PBE+D3 predicts that Lu2O3 (Ia-3) has a bulk modulus of 154 GPa. Experiment gives it a bulk modulus of 139.74 GPa (Mn2O3 type, polycrystal, 293 K, adiabatic, 96% dense, resonance).

PBE+D3 predicts that isoferroplatinum (FePt₃) has a spin moment of Fe of 3.26 μB and a spin moment of Pt of 0.00 μB. When it is measured, the ordered moment is 3.3 μB (Cu3Au type, for Fe, atomically ordered, neutron diffraction).

revPBE+D3 gives CsCl-type LaAg (#221) a formation energy of -0.17 eV/atom.

QSGW gives CsYHgSe3 (Cmcm) (on the r2SCAN+rVV10 structure) a calculated band gap of 3.27 eV. Experiment gives it a band gap of 2.54 eV (single crystal, (001) face, single-crystal optical absorption).

vdW-DF3-opt2 predicts that pyrochlore Cd₂Re₂O₇ has a formation energy of -1.51 eV/atom.

r²SCAN0 predicts that EuGa₂Se₄ (#70) has a calculated band gap of 3.31 eV.

vdW-DF2 predicts that K2WO4 (C2/m) has a formation energy of -2.56 eV/atom. As measured, K2WO4 (C2/m) has a formation enthalpy of -1581.6 kJ/mol (monoclinic, 298 K).

PBEsol gives Bi₂ZnB₂O₇ (#32) a bulk modulus of 102 GPa.

PBE predicts that Ba2YbTaO6 (Fm-3m) has a lattice constant a of 8.469 Å. Measurements on it find a = 8.39 Å (diffraction).

vdW-DF-cx gives Ba2GdInTe5 (Cmc21) a formation energy of -1.34 eV/atom.

HSE06+D3 predicts that jeppeite (K₂Ti₆O₁₃) has a calculated band gap of 4.62 eV. Experiment gives it a band gap of 3.5 eV (powder).

r²SCAN predicts that AuCu3-type LuPt₃ has a cohesive energy of 6.46 eV per atom.

HSEsol gives BaCuSeF (#129) a calculated least direct gap of 2.46 eV. Experimentally, it has a band gap of 3.0 eV (298 K, bulk sample, undoped).

r²SCANh predicts that Li₂In₂GeSe₆ (#9) has a formation energy of -0.87 eV/atom.

r²SCAN+rVV10 predicts that α-quartz-type GaAsO₄ has a lattice constant a of 4.929 Å and a lattice constant c of 11.384 Å. Experimentally, it has a = 5 Å (low quartz type).

r²SCAN+D4 gives 1T-ZrS₂ (#164) a lattice constant a of 3.680 Å and a lattice constant c of 5.934 Å. In experiments on ZrS2 (P-3m1), a = 3.65, c = 5.82 Å.

HSE06+D3 gives rock-salt YS (Fm-3m) a lattice constant a of 5.425 Å. Measurements on it find a = 5.487 Å (diffraction).

r²SCAN+D3 predicts that trigonal Te (P3121) has a volume of 34.4 Å³/atom. As measured, Te (P3121) has a volume of 34.00 Å³/atom (diffraction).

r²SCAN gives LaAgSb₂ (#129) a volume of 26.9 Å³/atom.

HSE06 gives langbeinite-type Tl₂Cd₂(SO₄)₃ a volume of 15.3 Å³/atom. As measured, it has a volume of 14.89 Å³/atom (295 K, diffraction).

HSE06 gives CaB₆ (#221) a calculated least direct gap of 0.41 eV. In experiments on it, the band gap is 1.15 eV (cubic hexaboride, single crystal, ARPES combined with RIXS and x-ray absorption).

revPBE+D3 gives BN (F-43m) a highest phonon at Γ with LO-TO splitting of 1289 cm⁻¹ and a LO phonon at Γ of 1289 cm⁻¹. When BN (F-43m) is measured, the zone-centre LO phonon is 1305 cm⁻¹ (cubic, zero-pressure intercept of linear pressure fit, Raman spectroscopy).

PBE predicts that X2-Y₂SiO₅ (#15) has an electronic permittivity of 3.48. When Y2SiO5 (C2/c) is measured, the electronic permittivity is 3.12 (middle principal value, infrared generalized ellipsometry).

r²SCAN predicts that L12 Cu₃Au has a longitudinal speed of sound of 4.30 km/s.